Simulation summary

HSE06 run on Rb2MnF6 (P63mc), spins alternating (0001) planes finished: total magnetic moment per atom = 0.0 μB/atom
r2SCAN run on In3GaAl3As7 (R3m) finished: mh* (harmonic average over directions) = 0.170 mₑ
HSE06 run on Fe2Ni3Pd4 (C2/m) finished: calculated band gap Eg = 0.0 eV
r²SCAN+D3(BJ) run on BiAs7S12 (Pm), -0.8% biaxial strain in the (010) plane finished: maximum distance from As to its first-shell neighbors = 2.680 angstrom, strain along the (010) plane normal = 0.280 %
vdW-DF3-opt2 run on Sr6Ca6SnSi5 (P-6), +1.5% biaxial strain in the (0001) plane finished: strain energy Es = 3.099 meV atom⁻¹, mean in-plane stress (negative in compression) = 1.083 GPa
PET-OMAD-S (machine-learned potential) run on LiNbO3-type ZnTiO3, +3.6% uniaxial strain along [0001], other dimensions held finished: strain energy Es = 9.672 meV atom⁻¹, uniaxial stress σ (positive in tension) = 8.058 GPa
optB88-vdW run on AlB2-type TaB2 (P6/mmm) (remark: without LO-TO splitting) finished: highest optical phonon frequency at Γ = 796 cm^-1
SevenNet-0 (machine-learned potential) run on Ta7Mo (P4/mmm) finished: Voigt–Reuss–Hill shear modulus = 17.19 GPa, Young's modulus E in the Hill approximation = 50.17 GPa, C11 = 227.2 GPa, C12 = 200.5 GPa, C13 = 187.3 GPa, C33 = 240.1 GPa
PBEsol run on Zr2AlC MAX phase (P63/mmc) finished: bulk elastic modulus = 132 GPa
PBEsol run on Co4Cu3Pd (P-6m2) finished: crystallographic density Dx = 9.707 g cm⁻³, nearest-neighbor distance averaged over all atoms = 2.480 angstrom, length of lattice vector a = 5.008 angstrom, lattice constant c = 4.197 angstrom, mean distance between the copper site and the 12 closest atoms = 2.523 angstrom
rev-vdW-DF2 run on Y2In2SeS5 (Cm) finished: formation energy from the elements = -1.4 eV atom⁻¹
HSE06 run on MgGa2SSe3 (P1), -1% uniaxial strain along [001] finished: length of lattice vector a = 5.702 angstrom, lattice parameter b = 5.750 angstrom, lattice constant c = 6.598 angstrom, crystallographic density Dx = 4.147 g cm⁻³, nearest-neighbor distance averaged over all atoms = 2.368 angstrom, maximum distance from Ga to its first-shell neighbors = 2.419 angstrom
HSE06+D3(BJ) run on C7H5Br2NO2 (P-1) finished: calculated band gap Eg = 3.8 eV
r2SCAN run on Li3UO4 (I4/mmm) finished: formation energy from the elements = -2.9 eV atom⁻¹
revM06 run on YCl3 (P63/m) finished: calculated minimum vertical band gap = 7.161 eV
PBEsol run on CeNiSi (P63/mmc) finished: Voigt–Reuss–Hill shear modulus = 40.13 GPa, Young's modulus E in the Hill approximation = 107.7 GPa, C11 = 190.8 GPa, C12 = 110.2 GPa, C13 = 86.29 GPa, C33 = 118.8 GPa
BEEF-vdW run on tetradymite (Bi2Te2S) (R-3m), +4.5% shear strain between [1-100] and [0001] finished: calculated minimum vertical band gap = 0.552 eV [measured: unstrained Bi2Te2S (R-3m): band gap 0.22 eV (polycrystal, from the Seebeck coefficient against temperature)]
MACE-MPA-0 (machine-learned potential) run on K2Rb2TeSe (Imma) finished: formation energy from the elements = -1.1 eV atom⁻¹
PBEsol run on TiNi3 (P63/mmc) finished: formation energy from the elements = -0.5 eV atom⁻¹ [measured: TiNi3 (hexagonal, P63/mmc): formation enthalpy -139.3 kJ/mol (298 K)]
HSE06 run on PbB2ZrO6 (R-3) finished: length of lattice vector a = 5.068 angstrom, lattice constant c = 16.82 angstrom, crystallographic density Dx = 5.541 g cm⁻³, nearest-neighbor distance averaged over all atoms = 1.569 angstrom, shortest Pb nearest-neighbour distance = 2.617 angstrom, maximum distance from Pb to its first-shell neighbors = 2.617 angstrom
PBEsol run on Mg3CdZn3O7 (R3m), +1.2% biaxial strain in the (0001) plane finished: V/N = 13 A^3/atom
MS-PBEl run on La3Ru2Ge3 (C2/m) finished: near-Fermi-level density of states (DOS, window half-width ≈ 0.2 eV) = 0.501 states/eV per atom
r2SCAN run on Y3NbO7 (Cmcm) (remark: without LO-TO splitting) finished: highest optical phonon frequency at Γ = 905 cm^-1
HSE06+D3 run on Mg2CdSn3O6 (Cm), +2.25% shear strain between [100] and [010] finished: calculated band gap Eg = 2.5 eV